Computed values

At the r²SCAN+rVV10 level, Y2Zn5Si (P21/m) shows a density of 6.10 g cm⁻³, a decomposition energy (negative if stable) of 58 meV atom⁻¹, an atomisation energy per atom of 3.20 eV per atom and an electronic density of states at the Fermi level N(EF) of 0.36 per eV per atom. At the DFT-HSE06 level, CuTaO3 (R-3c) shows a computed energy band gap of 2.20 eV. When CuTaO3 (R-3c) is measured, the band gap is 2.23 eV (powder, diffuse reflectance). According to G₀W₀@r²SCAN, CaPb2O2Br2 (C2/m) (atoms: as cut) has a computed G₀W₀ quasiparticle band gap of 3.90 eV. At the a hybrid's calculation of manganese's light (HSE06 ΔSCF on r²SCAN+U's structure, scaled to measurement) level, Cd4ZnS5 (R3m) shows a photon energy of Mn(II) emission of 2.154 eV. At the DFT-r2SCAN level, MnFe8 (I4/mmm) shows a formation energy from the elements of 0.05 eV per atom. At the HSEsol level, Mg12Cd4Te15Se (R3m) shows a computed energy band gap of 2.64 eV. At the DFT-r2SCAN level, Cu2MnTe3 (P21/m) shows a mean atomic volume of 24.6 Å³ per atom. According to DFT-r2SCAN, Zr5NbC5 (C2/m) has a bulk modulus of 213 GPa. According to DFT-r2SCAN, Ca2Au6Sb (P-3m1) has a formation energy from the elements of -0.56 eV per atom. At the DFT-r2SCAN level, Ti2AuAl (P4/mmm) shows a formation energy from the elements of -0.52 eV per atom. At the r²SCAN+rVV10 level, Tl2HfSe3 (P21/m) shows a density of 8.22 g cm⁻³, a decomposition energy (negative if stable) of -10 meV atom⁻¹ and an atomisation energy per atom of 4.28 eV per atom. At the DFT-r2SCAN level, Li4Zr3S8 (P4132) shows a formation energy from the elements of -1.74 eV per atom.